r²SCAN gives KAcCr2O8 (space group P-3m1, #164) a cell volume per atom of 19.4 A^3/atom.
r²SCAN+rVV10 predicts that La4IrAsSe2 (space group P2/m, #10) has a cell volume per atom of 28.5 A^3/atom.
r²SCAN gives LaMgFe4 (space group F-43m) a cell volume per atom of 16.3 A^3/atom.
r²SCAN predicts that RbBaAlH6 (space group F-43m) has a cell volume per atom of 14.4 A^3/atom.
r²SCAN+U predicts that Cs7Co4F15 (space group P21/c, #14) has a cell volume per atom of 19.3 A^3/atom.
r²SCAN gives Ag3In (space group Pmm2) a cell volume per atom of 18.4 A^3/atom. As measured, Ag3In (Pm-3m) has a volume of 17.79 Å³/atom (diffraction).
r²SCAN+rVV10 predicts that C11H16BNO4 (space group P21, #4) has a cell volume per atom of 8.7 A^3/atom.
r²SCAN+rVV10 gives C10H8O2 (space group P21) a cell volume per atom of 9.0 A^3/atom. Experiment gives C10H8O2 (P21) a volume of 9.70 Å³/atom (200 K, diffraction).
r²SCAN predicts that CaMgPtIn (space group Amm2) has a cell volume per atom of 22.5 A^3/atom.
r²SCAN+U gives Ba2CuCr2F14 (space group C2/c, #15) a cell volume per atom of 14.1 A^3/atom.
r²SCAN predicts that LaEuPd2As2 (space group P-3m1, #164) has a cell volume per atom of 22.3 A^3/atom.
r²SCAN gives CeRu2B2 (space group Fddd, #70) a cell volume per atom of 14.7 A^3/atom. As measured, CeRu2B2 (F222) has a volume of 14.73 Å³/atom (diffraction).
r²SCAN gives Zr2MnFe (space group Fm-3m) a cell volume per atom of 17.9 A^3/atom.
r²SCAN+rVV10 gives Rb3InBr6 (space group P21/c) a cell volume per atom of 36.6 A^3/atom.
r²SCAN predicts that V2W2Mo3 (space group C2/m, #12) has a cell volume per atom of 15.0 A^3/atom.
r²SCAN+rVV10 gives Ba(OH)Cl·4H2O (space group P-1, #2) a cell volume per atom of 10.6 A^3/atom.